FeIrCu2 in P4mm by PBEsol (remark: not the ground state) => density of states within about 0.2 eV of the Fermi energy 0.835 states/eV per atom, avg. Fermi velocity vF 2.987 10⁵ m/s, spin polarization P close to the Fermi level -15.05 %, G_VRH 110.7 GPa, isotropic Young's modulus in the Voigt–Reuss–Hill (VRH) scheme 274.0 GPa, C11 353.3 GPa
As2HfZn in R-3m by SevenNet-l3i5 (machine-learned potential) => C44 6.32 GPa, Poisson's ratio (Hill) 0.419, speed of sound (longitudinal, polycrystalline) 3.588 km/s, transverse acoustic velocity vT in polycrystalline form 1.338 km/s, Debye temperature (elastic) 167.9 K
GaPSZn in R3m by TASK => computed direct band gap 3.334 eV
ordered AlP0.75As0.25 in I-42m by r2SCAN => lowest ω_opt(Γ) (< 0 if imaginary) 136.8 cm-1, Tr(κL)/3 at room temperature 50.82 W/(m K), κL (⊥ c, 300 K) 52.15 W/(m K), c-axis phonon thermal conductivity κph at room temperature 48.16 W/(m K), mean κ_lat of the monoisotopic crystal at room temperature 50.82 W/(m K)
Ga5PtSc3 in P-62m by PBEsol => C33 192.2 GPa, C44 90.23 GPa, Poisson's ratio (Hill) 0.233, speed of sound (longitudinal, polycrystalline) 5.321 km/s, transverse acoustic velocity vT in polycrystalline form 3.139 km/s, Debye temperature (elastic) 402.2 K
AlCuMg2Se4 in I-42m by PBEsol => K0 58 GPa
MoO4Zn in P21/c, -1.5% biaxial strain in the (001) plane, other dimensions held by r2SCAN => lowest ω_opt(Γ) (< 0 if imaginary) -28.45 cm-1, one-third of the trace of the high-frequency dielectric tensor 2.349, zero-frequency electronic refractive index (directional average) 1.533
CuScSi in P63/mmc by HSE06 => density of states within about 0.2 eV of the Fermi energy 0.261 states/eV per atom, G_VRH 74.43 GPa, isotropic Young's modulus in the Voigt–Reuss–Hill (VRH) scheme 181.8 GPa, C11 251.7 GPa, C12 71.99 GPa, C13 64.23 GPa
ordered BeZn1.5Cd0.5Te3 in P1 by PBEsol => low-frequency dielectric constant 10.8
Na2RhO2F in P-3m1 by PBEsol => atomic volume 11.1 Å³ per atom
Co4GdMn in F-43m by LDA+U (remark: not the ground state) => density of states within about 0.2 eV of the Fermi energy 1.464 states/eV per atom, spin polarization P close to the Fermi level -28.76 %, largest local spin magnetic moment μ_spin 6.868 μ_B
Ba4SeS2Te in Pmmm, +1.5% uniaxial strain along [001] by r2SCAN+D3(BJ)-ATM => lowest ω_opt(Γ) (< 0 if imaginary) 40.26 cm-1, one-third of the trace of the high-frequency dielectric tensor 4.758, zero-frequency electronic refractive index (directional average) 2.181
Pd3Sn in Pmmn by r2SCAN => atomic volume 16.0 Å³ per atom; vs measured: Pd3Sn (Pm-3m): volume = 15.61 Å³/atom (diffraction)
CuZn2Al in Pmm2 by PBEsol => density of states within about 0.2 eV of the Fermi energy 0.238 states/eV per atom, avg. Fermi velocity vF 8.605 10⁵ m/s, G_VRH 34.40 GPa, isotropic Young's modulus in the Voigt–Reuss–Hill (VRH) scheme 93.40 GPa, ħω_p (directional average) 6.689 eV, ⟨ρλ⟩ (orientational average) 12.05 10⁻¹⁶ Ω m²
ordered In0.25Ga0.75P0.25Sb0.75 in Pmm2 by GW (G₀W₀@HSE06) => computed band gap Eg 0.72 eV
ClCsO6Ti in P312, +1.2% biaxial strain in the (0001) plane by HSE06+BSE => binding energy of the lowest zero-momentum exciton 1.060 eV
MgTi2Rh3 in P4/mmm by optB88-vdW => formation energy from the elements -0.79 eV per atom
CaP4 in P21/c by PET-MAD-S 1.6 (machine-learned potential) => lowest ω_opt(Γ) (< 0 if imaginary) 95.40 cm-1, Tr(κL)/3 at room temperature 5.061 W/(m K), mean κ_lat of the monoisotopic crystal at room temperature 5.085 W/(m K)
Ba2BrCl3H2 in Pm by r2SCAN => one-third of the trace of the high-frequency dielectric tensor 2.921, zero-frequency electronic refractive index (directional average) 1.709
Pb2Ru in I4/mcm, at 1.5 GPa by OFR2 => computed band gap Eg 0.00 eV
ordered In0.4Ga0.2Al0.4N in Imm2 by PBEsol => speed of sound (longitudinal, polycrystalline) 7.043 km/s, transverse acoustic velocity vT in polycrystalline form 3.819 km/s, Debye temperature (elastic) 546.9 K
GeNbPd in P63/mmc by r2SCAN => atomic volume 15.8 Å³ per atom
AlMo5 in Cmmm by r2SCAN => lowest ω_opt(Γ) (< 0 if imaginary) 154.5 cm-1
ClOP in P4/nmm by r2SCAN+D3(BJ) => atomic volume 14.4 Å³ per atom